Calculated properties

With linear response in PBEsol, we obtain for the lanthanum platinum silicide LaPtSi (I4_1md, No. 109) a λep of 0.84. Measurements on LaPtSi (I41md) find an electron–phonon coupling constant of 0.56 (polycrystal, by McMillan's formula, McMillan formula from Tc and Debye temperature).

Calculations on SrTh2N2F4 (I4/mmm, No. 139) (species: H2O) with DFT-r2SCAN yield an energy liberated on incorporation of H2O of 2.17 eV per molecule and a first-step H2O uptake by mass of 8.2 %.

With r2SCAN with spin-orbit coupling, we obtain for the calcium indium arsenide CaIn2As2 (R-3m, No. 166) an E_inv (r2SCAN, negative for inverted bands) of 0.17 eV.

With DFT-r2SCAN, we obtain for sodium tantalum oxide (Fd-3m, No. 227) a formation enthalpy of -2.79 eV/atom. When NaTaO3 (orthorhombic perovskite, Pnma) is measured, the formation enthalpy is -1378 kJ/mol (powder, 298 K, oxide melt solution calorimetry with thermochemical cycle).

With DFT-r2SCAN, we obtain for NaLi3(NO3)4 (R32, No. 155) a net magnetization of 0.00 μ_B/atom.

Calculations on thorium brannerite (ThTi2O6) with the Bethe-Salpeter equation (on r2SCAN's bands) yield a S1 exciton binding energy (BSE) of 0.812 eV, an energy offset ΔE of the lowest optically bright exciton from the lowest singlet state of 93 meV, an energy difference ΔE between the first non-dark singlet state and the lowest singlet state of 93 meV, a total oscillator strength of the first bright excitonic transition of 1.86 per nm³, an oscillator strength of the first bright exciton along its strongest polarization direction of 5.6 per nm³ and a ΔEST of 46.8 meV.

Calculations on HgBr2 (P-3m1) with r2SCAN+D4 yield a theoretical energy band gap of 2.03 eV. In experiments on HgBr2 (Cmc21), the band gap is 3.3 eV.

With DFT-PBEsol, we obtain for AuPbBi (F-43m) a mass density of 12.21 g/cc and a DOS(EF) of 0.37 per eV per atom.

Calculations on lutetium oxyiodide (P4/nmm, No. 129) with r2SCAN+rVV10 yield a phonon mean free path at which the normalized cumulative κL reaches 0.5 (BTE with r2SCAN, T = 300 K) of 7.5 nm, an average lattice thermal conductivity κL at 300 K without isotope scattering (Boltzmann transport equation, r2SCAN) of 4.72 W/(m K), a τ_4ph⁻¹/τ_tot⁻¹ for heat-carrying modes (r2SCAN-BTE, T = 300 K) of 12 % and a vdW-corrected r2SCAN phonon thermal conductivity κph in the direction of best heat conduction at 300 K of 6.8 W/(m K).

Calculations on CsSrAsO4 (Cmcm) with r2SCAN, of the electrons alone, at long wavelengths yield a refraction index of 1.706 and a n_max − n_min of 0.048.

Calculations on ScFeIr6 intermetallic (Fm-3m, No. 225) with DFT-r2SCAN yield a volume per atom of 14.4 Å^3/atom.

Calculations on TlSr2CaCu2O7 (P4/mmm) with r2SCAN+rVV10 yield a plasma frequency maximized over polarization directions of 3.07 eV and a plasma frequency anisotropy (ωp,max − ωp,min) of 2.54 eV.

With DFT-r2SCAN, we obtain for potassium dichloroargentate (R-3m, No. 166) a volume per atom of 25.4 Å^3/atom.

Calculations on MgPt2Zn intermetallic (P4/mmm, No. 123) with phonons alone in PBEsol, at 300 K yield an electron mean free path at 300 K of 36.1 nm.

With r2SCAN+rVV10, we obtain for the rubidium strontium iodide RbSrI3 (R-3, No. 148) a shear modulus G of 3.2 GPa and a modulus of elasticity of 8.8 GPa.

Calculations on Ba2Zn2I (R-3m) with r2SCAN+rVV10 yield a mass density of 5.14 g/cc, a signed distance to the hull of all other phases (positive above) of -64 meV atom⁻¹, an atomisation energy per atom of 2.69 eV/atom and a DOS(EF) of 0.54 per eV per atom.

With DFT-r2SCAN, we obtain for NaInTeSe (I2_12_12_1, No. 24) a volume per atom of 33.9 Å^3/atom.

With DFT-r2SCAN, we obtain for Pd2MnIn intermetallic (Fm-3m, No. 225) a maximum local moment m_max of 4.22 μB, a saturation magnetization of 0.80 T and a modulus of the electron spin polarization P(EF) of 18 %. Experimentally, it has an ordered moment of 4.3 μB (cubic, for Mn, 4.2 K).

With r2SCAN+D4, we obtain for molybdenum(VI) oxide (P2_1/c, No. 14) a mass density of 4.64 g/cc and a signed distance to the hull of all other phases (positive above) of -39 meV atom⁻¹. Measurements on MoO3 (Pnma) find a density of 4.7 g/cm³ (298 K).

With a relaxation time of 10 fs in r2SCAN with spin-orbit coupling, we obtain for γ-palladium chloride (temperature: 600, doping: 21) a power factor S²σ at optimal electron doping at 600 K for a relaxation time of 10 fs of 19.9 μW/(cm K²) and a p-type PF_max (600 K, τ = 10 fs) of 25.0 μW/(cm K²).

Calculations on SnNbO3F (Cc, No. 9) with r2SCAN+rVV10 yield a net magnetization of 0.00 μ_B/atom.

With r2SCAN+rVV10, we obtain for thorium(IV) nitride (R-3m, No. 166) a formation enthalpy of -1.90 eV/atom. When Th3N4 (R-3m) is measured, the formation enthalpy is -1305.4 kJ/mol (hexagonal, 298 K).

With r2SCAN, of the electrons alone, at long wavelengths, we obtain for CaHAsO4 (P1, No. 1) a refraction index of 1.699 and a n_max − n_min of 0.039. When CaHAsO4 (weilite, P-1) is measured, the refractive index is 1.688 (at 589 nm).

Calculations on alpha-lithium aluminium hydride with r2SCAN+rVV10 yield a net magnetization of 0.00 μ_B/atom.

With r2SCAN+rVV10, we obtain for Ca2Ni(CN2)N (Pmmm) a net magnetization of 0.00 μ_B/atom.

Calculations on Li2HfN2 (P-3m1) (temperature: 300, carriers: holes, doping: 19) with DFT-r2SCAN yield a μh (AMSET, 300 K, second-best axis) of 136 cm² V⁻¹ s⁻¹, a POP share of the total hole scattering rate at 300 K (pure crystal) of 93 %, an AMSET-calculated mobility at 300 K for a hole concentration of 10¹⁹ cm⁻³ of 87 cm² V⁻¹ s⁻¹, an AMSET-predicted p-type electrical conductivity at a carrier density of 10¹⁹ cm⁻³ and T = 300 K of 140 S/cm, a figure of merit zT at 300 K and optimal hole doping, using an assumed value of κl of 0.33 and a valence-band deformation potential of 3.0 eV.

Calculations on the holmium copper antimonide Ho2CuSb4 (P4_2/nmc, No. 137) with the Hubbard-I limit (on PBEsol, with multiplets scaled to measurement) yield a valency of the f-element ion within the Hubbard-I approximation of 3 and a Hubbard-I excitation energy for fⁿ → fⁿ⁺¹ + valence-band hole of 2.4 eV.

Calculations on AgHg2AsO4 (Pbam, No. 55) with DFT-r2SCAN yield an average effective mass of the heavier carrier of 0.84 m0.

Calculations on molybdenum dibromide dioxide (Cc, No. 9) with r2SCAN+rVV10 (remark: without LO-TO splitting) yield a top zone-centre optical mode of 944 cm⁻¹.

Calculations on lithium perrhenate (F-43m, No. 216) with DFT-r2SCAN yield a formation enthalpy of -1.98 eV/atom. In experiments on LiReO4 (phase not stated), the formation enthalpy is -253.4 kcal/mol (298 K).

Calculations on C49 zirconium disilicide with DFT-r2SCAN yield a volume per atom of 16.8 Å^3/atom. Measurements on it find a volume of 16.79 Å³/atom (diffraction).

Calculations on silver aluminium telluride (P-4m2, No. 115) with DFT-r2SCAN yield a formation enthalpy of -0.41 eV/atom.